First-principles data

DFT-PBE run on rammelsbergite (NiAs2) in No. 58, (100)-oriented surface, film thickness 4.7 Å finished: workfunction = 4.74 eV
MACE-MPA-0 (machine-learned potential) run on Al1 Ga1 N2 in No. 8 finished: volume = 11.2 Å3/atom
PBE+D3(BJ) run on SnMoS4 in Cm, sheet, 1 layer finished: density of states within about 0.2 eV of the Fermi energy = 0.350 states/eV per atom
r2SCAN+rVV10 run on Pt1 Sb1 Y1(110) surface in No. 216, film thickness 4.6 Å finished: valence band maximum below the vacuum level = 3.50 eV
DFT-HSE06 run on O6 Sc1 Y3 in No. 146, Hf_Y (site 2 of 3), sublattice concentration 1/9 finished: calculated widest gap in the density of states around E_F = 5.500 eV, calculated E_gap (HOMO-LUMO) = 0.363 eV
PET-OMat-S+D3(BJ) (machine-learned potential) run on C4 Ge1 Si1 Sn4 in No. 82 finished: elastic tensor component C44 = 99.22 GPa, maximum phonon frequency at Γ (simulation cell) = 678.8 cm-1, ΔH_mix relative to Si5C4Ge (I-4) and Sn5C4Ge (I-4) = 17.85 meV atom⁻¹
DFT (LDA) run on C3 Si1 in No. 42 finished: hole effective mass m_h* harmonically averaged over directions = 0.495 m0, maximum phonon frequency at Γ (simulation cell) = 1109 cm-1, ΔH_mix from the I4/mmm end members Si and C = 297.5 meV atom⁻¹
MACE-MPA-0 (machine-learned potential) run on Cs1 H6 K1 Mn1(110) surface in No. 216, film thickness 6.0 Å finished: γ_surf = 0.24 J m-2
DFT-r2SCAN run on Ge7 Sn1 in No. 121, Sn_Ge[0] (site 2 of 3), 32-atom supercell, Sn-rich conditions (remark: doubtful: it includes the strain energy of another functional's geometry) finished: defect formation energy = 0.11 eV
rSCAN run on SrGa2H2 in P-3m1, Ba substituting for Sr, 1 in 8 finished: density of states within about 0.4 eV of the Fermi energy = 0.047 states/eV per atom
DFT-PBE run on La3 Si2 in No. 127, Sr_La (4-fold site), sublattice concentration 1/18 finished: a-axis lattice constant = 7.948 Å, c-axis lattice parameter = 4.457 Å, average distance from the dopant site to its 4 nearest neighbors = 3.279 Å, relative change in volume per atom = 0.538 %
DFT-PBE run on Mo1 N2 V1 in No. 164, v_V[0], 36-atom cell, chemical potentials of the pure elements finished: defect formation energy = 2.70 eV
rSCAN run on Se1 Te1 W1, V_Te[0] in a sheet, 36-atom host supercell (remark: doubtful) finished: valence band maximum below the vacuum level = 5.58 eV
DFT-PBE run on CoNiGeSi in P21, (100) surface, 13.7 Å film finished: γ_surf = 0.84 J m-2
HSE06@PBE run on Cd1 In2 S4 in No. 141 finished: calculated widest gap in the density of states around E_F = 1.929 eV, calculated E_gap (HOMO-LUMO) = 1.929 eV; vs expt.: Cd1 In2 S4 (thiospinel, Fd-3m): band gap = 2.3 eV (powder, UV-vis/NIR diffuse reflectance)
HSE06@PBE run on S1 Sb4 Se2 Te3, Te_Se[0] (6-fold site) in a sheet, 20-atom host supercell finished: calculated widest gap in the density of states around E_F = 1.042 eV, calculated E_gap (HOMO-LUMO) = 1.042 eV
SevenNet-l3i5 (machine-learned potential) run on C1 Hf1 N1 Zr1(11-20) surface in No. 160, film thickness 8.2 Å finished: γ_surf = 2.72 J m-2
DFT-PBE run on C1 Mo3 N3 Ti1 in No. 156, V_Mo[0] (site 3 of 3), 32-atom host supercell finished: density of states within about 0.4 eV of the Fermi energy = 0.357 states/eV per atom
HSE06@PBE run on beta-Ga2O3(100) surface, film thickness 11.9 Å finished: calculated E_gap = 3.94 eV; vs expt.: bulk Ga2O3 (β, C2/m): optical gap = 4.7 eV (single crystal, (100) face, UV transmission)
DFT (LDA) run on D03 Fe3Ga finished: magnetic moment = 1.43 μ_B/atom
DFT-PBEsol run on La1 Nb1 O8 Ta1 Y1 in No. 5 finished: conduction-band effective mass = 2.41 m0
DFT (LDA) run on HfMoCN in P3m1, (11-20) surface, 5.9 Å film finished: workfunction = 4.19 eV
DFT-PBEsol run on pyrite-type SnO2(001) surface in No. 205, film thickness 7.7 Å finished: average nearest-neighbor distance ⟨d_NN⟩ = 2.018 Å, geometric slab thickness excluding atomic radii = 6.841 Å, minimum distance between any two atoms = 1.976 Å
DFT (LDA) run on Ga1 N4 Sc3 in No. 65 finished: a-axis lattice constant = 6.123 Å, length of lattice vector b = 8.859 Å, c-axis lattice parameter = 3.093 Å, ρ = 5.159 g/cm3, average nearest-neighbor distance ⟨d_NN⟩ = 2.162 Å, Ga–neighbour distance averaged over the 6 closest atoms = 2.175 Å
r2SCAN+D3(BJ) run on As1 Ga1 In1 P1(11-20) surface in No. 160, film thickness 12.4 Å finished: γ_surf = 0.84 J m-2
rSCAN run on Hf1 O9 Pb3 Ti1 Zr1 in No. 6 (remark: doubtful) finished: conduction-band effective mass = 2.42 m0
HSE06@PBE run on Cd1 Cl2 in No. 166, 2D form, number of layers: 3 finished: valence band maximum below the vacuum level = 8.91 eV
GFN1-xTB (tight binding) run on Al3GaAs4 in P-43m finished: maximum phonon frequency at Γ (simulation cell) = 340.0 cm-1, ΔH_mix relative to GaAs (F-43m) and AlAs (F-43m) = -22.49 meV atom⁻¹
DFT-r2SCAN run on Au1 Cu1 Sn8(010) surface in No. 21, film thickness 17.4 Å (remark: doubtful) finished: density of states within about 0.2 eV of the Fermi energy = 0.452 states/eV per atom
DFT-PBE run on S1 Se1 W1 in No. 187, P_Se, sublattice concentration 1/8 (remark: doubtful: it includes the strain energy of another functional's geometry) finished: substitutional energy = 1.27 eV
DFT-PBEsol run on Li2 Pb1 Sn1(110) surface in No. 225, film thickness 7.4 Å finished: γ_surf = 0.57 J m-2
DFT (LDA) run on body-centered tetragonal In(100) surface, film thickness 16.8 Å finished: calculated E_gap = 0.00 eV; vs expt.: bulk In (I4/mmm): band gap = 0 eV (a metal, no gap)